Calculated properties

GGA-PBE predicts that Ge1 O4 Zr1 (P-4m2) (remark: doubtful) has a hole conductivity effective mass (directional harmonic mean) of 1.543 m_0.
PET-OMat-S (machine-learned potential) gives Eu1 Ge2 Pd2 (P4/nmm) (remark: without LO-TO splitting) a highest phonon wavenumber at q = 0 (without LO–TO splitting) of 214 cm^-1.
GGA-PBE predicts that L12 TiAl3 has a V/N of 15.8 Å³ per atom.
GGA-PBEsol predicts that ordered Hf0.25Ti0.75O2 (Cm) (-2% biaxial strain in the (100) plane) has a V/N of 12.3 Å³ per atom.
GGA-PBEsol predicts that Ge3 Ni2 Pd1 Ta1 Ti2 (Amm2) (+1.5% biaxial strain in the (001) plane, other dimensions held) (remark: doubtful: the average over energy may be far from the value at the Fermi level itself, and can even change the other way) has an electronic density of states near the Fermi level (within about 0.2 eV) of 0.550 states/eV per atom.
GGA-PBEsol predicts that beta′-AgZn (Pm-3m) (+2.25% uniaxial strain along [110]) has an electronic density of states near the Fermi level (within about 0.2 eV) of 0.244 states/eV per atom and a mean Fermi speed of 14.16 10⁵ m/s.
GGA-PBE gives Co3 Ga1 Zr2 (P63/mmc) a magnetization M of 0.00 μB/atom.
RPBE predicts that ordered Cs0.5Rb0.5Br (R-3m) has a calculated min. direct gap of 4.277 eV.
PET-OMat-S (machine-learned potential) predicts that Pt5InAl (P4/mmm) has a V/N of 16.7 Å³ per atom.
GGA-PBEsol gives ordered Sn1.5Ge0.5SiN4 (Pm) (-1.2% biaxial strain in the (001) plane) (remark: doubtful) a hole conductivity effective mass (directional harmonic mean) of 1.422 m_0.
LDA gives H1 Na1 (Fm-3m) (-1% biaxial strain in the (001) plane) a strain-induced change in total energy of 0.623 meV/atom and an average in-plane stress (tensile positive) of -0.802 GPa.
PET-OMAD-S (machine-learned potential) predicts that Cd1 Pb1 S1 Se1 (Pmm2) (remark: without LO-TO splitting) has a highest phonon wavenumber at q = 0 (without LO–TO splitting) of 212 cm^-1.
GGA-PBEsol gives Co4 Fe1 (C2/m) a V/N of 10.6 Å³ per atom.
GGA-PBE gives ordered Ga0.5Al0.5P (P-4m2) (on the lattice of GaAlAs2) a bulk modulus of 43 GPa.
GGA-PBEsol gives B3 Ga2 N6 Sc1 (Cm) (remark: without LO-TO splitting) a highest phonon wavenumber at q = 0 (without LO–TO splitting) of 1059 cm^-1.
GGA-PBE predicts that TaNbAl10 (P312) (+2.25% biaxial strain in the (0001) plane, other dimensions held) (remark: doubtful) has an electronic density of states near the Fermi level (within about 0.4 eV) of 0.484 states/eV per atom.
GGA-PBEsol predicts that In1 Se1 (I4/mcm) has a wavenumber of the lowest-lying optical phonon at the Brillouin zone centre (negative if imaginary) of -35.45 cm^-1.
PET-OMat-S (machine-learned potential) predicts that Bi1 S2 Tl1 (R-3m) (+1.5% biaxial strain in the (0001) plane) (remark: without LO-TO splitting) has a highest phonon wavenumber at q = 0 (without LO–TO splitting) of 229 cm^-1.
GGA-PBE gives hcp Ag (remark: without LO-TO splitting) a highest phonon wavenumber at q = 0 (without LO–TO splitting) of 158 cm^-1.
GGA-PBEsol gives Au6SnGe (Pmm2) (-1.6% biaxial strain in the (001) plane) a V/N of 17.7 Å³ per atom.
AM05 gives VFeC (P3m1) an electronic density of states near the Fermi level (within about 0.2 eV) of 1.039 states/eV per atom, a mean Fermi speed of 2.231 10⁵ m/s, an electron spin polarization in an energy window around E_F of 1.54 % and a highest spin moment of any atom of 0.680 Bohr magnetons.
GGA-PBE predicts that an ultrathin sheet of Se2 Ta1 (on the lattice of MoSe2) has an avg. NN distance r_NN of 2.581 Å, a distance between the outermost atomic planes of 3.460 Å and a mean distance d_avg of the 6 nearest atoms from the Ta site of 2.581 Å.
GGA-PBE predicts that CaC2-type SrC2 has a wavenumber of the lowest-lying optical phonon at the Brillouin zone centre (negative if imaginary) of 183.4 cm^-1.
SevenNet-l3i5+D3(BJ) (machine-learned potential) gives Nb2 O5 (P2/m) a V/N of 14.3 Å³ per atom. When Nb2 O5 (C2/c) is measured, the volume is 11.91 Å³/atom (diffraction).